DFT results

At the PBE level, In4PAs3 (Cm) shows an enthalpy of formation of -0.25 eV/atom.

At the MACE-MPA-0+D3(BJ) (machine-learned potential) level, ScGaAl2O6 (R3, #146) shows a transverse elastic wave velocity in the polycrystal of 4.758 km/s and a Θ_D (elastic) of 743.2 K.

In experiments on WS2 (R3m), the ionisation energy is 5.74 eV (film, 1 layer). At the r²SCAN level, a nanosheet of 2H-WS2 (thickness of 2 layers) shows an ionisation energy of 5.53 eV.

Experiment gives SiO2 (amorphous) a mean surface energy of 0.26 J/m² (siloxane (Si-O-Si) surface). At the PET-OMat-S (machine-learned potential) level, the SiO2 (110) surface (C222_1, #20) (d_slab = 4.4 Å) shows a γ_surf of 0.54 J m-2.

According to PBE, IrCu (P-6m2, #187) (remark: doubtful: it includes the strain energy of another functional's geometry) has an enthalpy of formation of 0.14 eV/atom.

At the r²SCAN level, GeSb2Se2Te2 (R3m, #160) (remark: doubtful) shows an electron band mass of 0.13 m₀.

According to PBEsol, a neutral silicon self-interstitial (Si_i) in Y2Sc2Si3 (P-6m2, #187) (calculated in a cell of 28 atoms) has a DOS within ~0.4 eV of E_F of 0.610 states/eV per atom.

According to LDA, Nb4CN (P2_1/m, #11) (remark: doubtful: it includes the strain energy of another functional's geometry) has an enthalpy of formation of -0.81 eV/atom.

According to r²SCAN+rVV10, Ce substituting for Si (site 3 of 4) in GeSi2N4 (Pm) (1 in 8) has a computed widest DOS gap near the Fermi level E_F of 1.646 eV and a computed energy gap between occupied and unoccupied states of 1.646 eV.

At the rSCAN level, MgCdSe2O8 (C2/m) (remark: doubtful: it includes the strain energy of another functional's geometry) shows an enthalpy of formation of -1.31 eV/atom.

According to PBE+D3(BJ), a neutral tellurium antisite on the selenium site (Te_Se) (next to 1 Bi and 2 Sb) in Bi2Sb2Se3Te3 (P1, #1) (relative to the pure elements, supercell of 30 atoms) has a formation enthalpy of 0.25 eV.

According to LDA, the (010) surface of Nb2VSn (Ama2) (3.7 Å film) has a vacuum work function of 4.63 eV.

According to RPBE, the chalcopyrite BeSnAs2 (110) surface (d_slab = 11.9 Å) (remark: doubtful: it includes the strain energy of another functional's geometry) has a γ_surf of 0.69 J m-2.

According to PBE, C substituting for N (next to 3 Si) in Hf3Si3N8 (R3) (6.25% C) has a computed widest DOS gap near the Fermi level E_F of 1.487 eV.

According to PBE, the (11-20) surface of NaGeN (P63mc) (4.7 Å film) has a mean NN distance of 2.027 Å, a film thickness (nucleus to nucleus) of 4.418 Å and a shortest nearest-neighbor distance of 1.823 Å.

According to PBE, the YScInN3 (010) surface (Imm2, #44) (d_slab = 9.5 Å) has an ionisation energy of 3.88 eV.